Calculated properties

AgCuAl (P3m1) / PBEsol / calculated electronic band gap 0.00 eV
ordered Sc₀.₅Al₀.₅N (P-4m2, no. 115), -1.6% biaxial strain in the (001) plane / GW (G0W0 from PBE) (remark: doubtful: the pseudopotential, basis or grid may have caused an error) / calculated electronic band gap 3.29 eV
ordered GaSb₀.₅P₀.₅ (P-4m2, no. 115) / optB88-vdW / calculated electronic band gap 0.00 eV
ordered Mg₀.₅Hg₀.₅S (P-4m2, no. 115), +2% biaxial strain in the (001) plane / LDA / calculated electronic band gap 1.05 eV
zinc-blende InP (F-43m) / PBE+D3(BJ) / calculated electronic band gap 0.56 eV [observed: band gap = 1.41 eV]
ordered Ga₀.₅Al₀.₅N (R-3m, no. 166) / AM05 / calculated electronic band gap 1.97 eV
wurtzite SiC / GW (G0W0 from PBE) / calculated electronic band gap 3.13 eV [observed: band gap = 3.33 eV (2H)]
rock-salt CaTe (Fm-3m, no. 225), +2% biaxial strain in the (001) plane / HSE06@PBE / calculated electronic band gap 2.42 eV [observed: unstrained CaTe (Fm-3m): optical gap = 4.1 eV]